{"compound": "YLuCl₆", "system": "substitutional S on the Cl site in a sheet, 1 in 24", "method": "PBEsol", "calculated max. energy gap near EF [eV]": 3.384, "calculated occupied-unoccupied gap [eV]": 0.757}
{"compound": "cesium sodium indium chloride (Cs₂NaInCl₆)", "space_group": "Fm-3m, #225", "system": "(110) surface, 14.8 Å film", "method": "PBE", "E_vac − E_VBM [eV]": 6.83}
{"compound": "Sr₂H₃NO₆", "space_group": "P-62m, #189", "method": "PBE", "density [g/cm³]": 3.424, "nearest-neighbor distance averaged over all atoms [Å]": 1.353, "unit-cell parameter a [Å]": 6.700, "lattice constant c [Å]": 3.596, "average distance from Sr to its 15 nearest neighbors [Å]": 2.804, "experiment": "a = 6.604, c = 3.558 Å (single crystal, single-crystal X-ray diffraction)"}
{"compound": "HfZr₃CN₃", "space_group": "R3m, #160", "system": "neutral interstitial C, 32-atom cell, from the pure elements", "method": "MACE-MPA-0 (machine-learned potential)", "E_form [eV]": 4.19}
{"compound": "Ru", "system": "(0001) film, about 9 Å thick, with Pt for the outermost Ru", "method": "LDA", "calculated band gap [eV]": 0.00}
{"compound": "LiSb", "space_group": "P4/mmm, #123", "system": "neutral interstitial H atom, 32-atom cell", "method": "PBEsol", "remark": "doubtful", "N(E) within ~0.4 eV of EF [states/eV per atom]": 0.311}
{"compound": "Al₃NPSb", "space_group": "Cm, #8", "system": "neutral vacant P site, 36-atom cell", "method": "PBEsol", "N(E) within ~0.4 eV of EF [states/eV per atom]": 0.183}
{"compound": "Cu", "space_group": "Fm-3m", "system": "Zn substituting for Cu, 1 in 27", "method": "PBEsol", "substitutional energy [eV]": -0.18}
{"compound": "HfNbN2", "space_group": "P3m1", "method": "PBEsol", "unit-cell parameter a [Å]": 3.021, "lattice constant c [Å]": 5.494}
{"compound": "ordered InP₀.₂As₀.₈", "space_group": "Cm, #8", "system": "neutral P antisite on the In site (site 3 of 5), 30-atom cell, from the pure elements", "method": "r²SCAN", "remark": "doubtful", "E_form [eV]": 2.60}
{"compound": "HfTiSi4", "space_group": "F222", "system": "(110) surface, 4.3 Å film", "method": "PW91", "N(E) within ~0.2 eV of EF [states/eV per atom]": 0.493}
{"compound": "galena (lead(II) sulfide)", "space_group": "Fm-3m, #225", "system": "(110) surface, 6.4 Å film", "method": "PBE", "calculated band gap [eV]": 0.00, "experiment": "bulk PbS (galena, Fm-3m): band gap = 0.4 eV"}